Compound	Symmetry	Theory	Rigidity modulus [GPa]	Young's modulus E [GPa]	expt.
Cu4Te2SI	I-42m, No. 121	r²SCAN	18	49	-
Zr3Sb2N2	R-3m, No. 166	r²SCAN	24	62	-
Cu23Ca6	Fm-3m, No. 225	r²SCAN	30	79	-
ReW2VZr2O16	Pm, No. 6	r2SCAN+rVV10	30	69	-
LiBN	Immm, No. 71	r2SCAN+rVV10	52	135	-
OsRu2Zr3B3	Pmma, No. 51	r²SCAN	149	370	-
Co35BO36	Pm	r2SCAN+U	37	102	-
Mo2PS2	P63/mmc	r²SCAN	34	85	-
SnPbTe2	Pmc21, No. 26	r2SCAN+rVV10	15	38	-
AlRu2Si	Fm-3m, No. 225	r²SCAN	133	341	-
galaxite (manganese aluminate)	-	r2SCAN+U	84	222	shear modulus = 88.7 GPa (single crystal, Brillouin scattering)
AgC2O2	P21/c	r2SCAN+rVV10	12	32	-
Hg3Sc2Na2	I4/mmm, No. 139	r2SCAN+rVV10	15	38	-
Mg12Sc3Si	P21/m, No. 11	r²SCAN	23	58	-
MgCd3Sb8Si2Br16	P3m1	r2SCAN+rVV10	8	21	-
In13Bi2Se21	R-3, No. 148	r²SCAN	10	24	-
Sr11CaGdBi11Cu12S36	Pm	r²SCAN	29	73	-
CdTa2C	R-3m, No. 166	PBEsol	78	202	-
Sc4Ge2AsSe	R-3m, No. 166	r²SCAN	31	83	-
CeTe2O6	P21/c, No. 14	r²SCAN	21	53	-
W2Li3N5	Cmc21, No. 36	r2SCAN+rVV10	39	100	-
AlCaSrLiO4	P21, No. 4	r2SCAN+rVV10	42	111	-
InNiLa	P-62m, No. 189	r²SCAN	26	69	-
V2Hf4O13	C2/c, No. 15	r²SCAN	74	195	-
MoFe6Sb4	I4mm	r²SCAN	26	69	-
chromium arsenate	Cmcm, No. 63	r²SCAN	69	173	-
NaTlSnO4	Pnma	r²SCAN	38	101	-
NaSiTe2	P-421c, No. 114	PBEsol	4	12	-
CrV3Ti2B2C4	Pmmn, No. 59	r²SCAN	210	508	-
BaAl2Si2O8	P4222	PBEsol	20	51	BaAl2Si2O8 (celsian, C2/c): Young's modulus = 100 GPa (ceramic)
Ga16Co7Sc	C2/m, No. 12	r²SCAN	54	139	-
ZrHf3Si4O16	P-4m2, No. 115	r²SCAN	112	291	-